VFeCoGa (F-43m): calculated and measured properties

Lattice constant a
- calculated, DFT (PBEsol): 5.664 Å
- experiment: 5.806 Å (polycrystal, 295 K, powder XRD)